Q: What does MACE-MPA-0 (machine-learned potential) give for TaAs2 (#12)?
A: The cell volume per atom is 18.2 Å³ per atom.

Task: estimate the rev-vdW-DF2 result for ZrFe2Si2 (#139) (+1.2% isotropic strain within the (001) plane).
Answer: cell volume per atom 13.9 Å³ per atom

Task: estimate the PBEsol result for SnHg2S2Te (#44).
Answer: cell volume per atom 23.9 Å³ per atom

Q: What does PBE give for Rh?
A: The cell volume per atom is 14.2 Å³ per atom.
Experimentally, it has a volume of 13.75 Å³/atom (diffraction).

Q: What does PBEsol give for Pt6Au5Zn (P-6m2) (+0.8% biaxial strain in the (10-10) plane)?
A: The cell volume per atom is 15.8 Å³ per atom.

Task: estimate the LDA result for Zn2SrAs2 (#164).
Answer: cell volume per atom 21.0 Å³ per atom

Q: What does MACE-MPA-0 (machine-learned potential) give for HgK (#2)?
A: The cell volume per atom is 39.8 Å³ per atom.
Experiment gives HgK (P-1) a volume of 36.73 Å³/atom (diffraction).

Q: What does GFN1-xTB (tight binding) give for zinc-blende AlP (#216)?
A: The cell volume per atom is 21.5 Å³ per atom.